Computed values

With DFT-HSE06, we obtain for a neutral Te-on-Se antisite (3-fold site) in a sheet of Bi4Te3Se3 (20-atom cell) (remark: doubtful) an electron affinity of 4.65 eV.
With PET-OMAD-S (machine-learned potential), we obtain for 2H-CuGaO<sub>2</sub>(11-20) surface (6.0 Å film) a surface energy of 0.99 J/m².
Calculations on the (010) surface of Mg4Se3Te (space group Cm) (4.3 Å film) with DFT-PBEsol yield an ionization potential of 6.30 eV.
Calculations on BiO<sub>4</sub>Sc<sub>3</sub>Se<sub>2</sub> (space group Amm2) with DFT-PBEsol yield a formation energy of -2.45 eV per atom.
With DFT-PBE, we obtain for SnPb2SiGe4 (space group Amm2) a density of states within about 0.4 eV of the Fermi level of 0.165 states/eV per atom.
Experiment gives bulk CdO (Fm-3m) a band gap of 0.84 eV (100 K, thermoreflectance). With DFT-HSE06, we obtain for the (001) surface of CdO (space group Fm-3m) (14.1 Å film) a calculated band gap of 0.95 eV.
With DFT (LDA), we obtain for a freestanding sheet of Bi<sub>3</sub>S<sub>2</sub>Sb<sub>3</sub>SeTe<sub>6</sub> a mean distance to the nearest neighbour of 2.905 Å, a height between the outermost atoms of 7.298 Å, a lattice constant a of 7.218 Å, a mean distance from Se to its 3 nearest neighbours of 2.846 Å and a mean distance from S to its 3 nearest neighbours of 2.726 Å.
With DFT-HSE06, we obtain for a freestanding sheet of S<sub>2</sub>W a calculated band gap of 2.46 eV.
Calculations on PdNi4 (space group C2/m) with DFT-PBEsol yield a density of states within about 0.2 eV of the Fermi level of 1.662 states/eV per atom, a spin polarisation near the Fermi level of -80.01 % and a largest spin moment on one atom of 0.669 μB.
Calculations on CNTiV(11-20) surface (space group R3m) (5.8 Å film) with vdW-DF2 yield a work function of 3.88 eV.
Calculations on substitutional As on the Ge site in 2H-Si<sub>0.5</sub>Ge<sub>0.5</sub> (12.5% As) with DFT-PBEsol yield a calculated gap between filled and empty levels of 0.000 eV.
Calculations on a neutral N monovacancy in NZr (space group P6<sub>3</sub>/mmc) (36-atom cell, Zr-rich) with optB88-vdW (remark: doubtful: it includes the strain energy of another functional's geometry) yield a formation energy of -0.12 eV.
Calculations on neutral H in an interstitial position in CaP<sub>2</sub>Zn<sub>2</sub> (space group P-3m1) (30-atom cell) with DFT-PBEsol yield a largest shift of a host atom of 0.531 Å.
Calculations on the (001) surface of NaPF6 (space group Fm-3m) (3.9 Å film) with PBE+D3(BJ) yield an electron affinity of 2.02 eV.
Calculations on neutral Ru on the Ir site (next to 7 Al and 1 Ru) in Al<sub>4</sub>Ir<sub>2</sub>MoRu<sub>2</sub> (space group P3m1) (36-atom cell) with DFT-r2SCAN yield a density of states within about 0.4 eV of the Fermi level of 0.700 states/eV per atom.
With rSCAN, we obtain for ordered In<sub>0.5</sub>Ga<sub>0.5</sub>P<sub>0.75</sub>As<sub>0.25</sub> (space group Cm) a calculated band gap of 0.42 eV.
Calculations on α-CsFO<sub>2</sub>S with MACE-MPA-0 (machine-learned potential) yield a volume of 25.2 Å³ per atom.
With DFT-PBEsol, we obtain for a neutral Y vacancy (site 1 of 2) in Y2ScAlN4 (space group P2/m) (32-atom cell) (remark: doubtful: the moment doesn't fit the electron count, so bands are partly filled on this k-mesh) a net spin moment of the cell of 1.538 μB and a largest spin moment on one atom of 0.129 μB.
With DFT-PBEsol, we obtain for a neutral Ge monovacancy in CaCl2-type GeO<sub>2</sub> (space group Pnnm) (under -1% of biaxial strain in the (100) plane, 24-atom cell) (remark: doubtful: the moment doesn't fit the electron count, so bands are partly filled on this k-mesh) a net spin moment of the cell of 3.692 μB and a largest spin moment on one atom of 0.345 μB.
Calculations on Mg<sub>6</sub>SSe<sub>2</sub>Te<sub>3</sub> (space group Cm) with DFT-PBE yield a mean electron effective mass of 0.21 electron masses.
Calculations on AsIn<sub>2</sub>N (space group P-4m2) with DFT-PBE yield a calculated band gap of 0.00 eV.
Calculations on the (10-10) face of zincite (OZn) (11.2 Å film) with DFT (LDA) yield a surface energy of 1.42 J/m².
In experiments on La2O3 (C-form, Ia-3), the optical gap is 5.6 eV (film, onset of strong absorption, UV absorption edge). Calculations on A-type La<sub>2</sub>O<sub>3</sub> with PBE+D3(BJ) yield a calculated smallest direct gap of 3.962 eV.
Calculations on substitutional Ta on the Zr site in ordered Hf<sub>0.4</sub>Zr<sub>0.4</sub>Ti<sub>0.2</sub>N (space group R-3m) (16.7% Ta) with DFT-PBE yield a density of states within about 0.4 eV of the Fermi level of 0.349 states/eV per atom.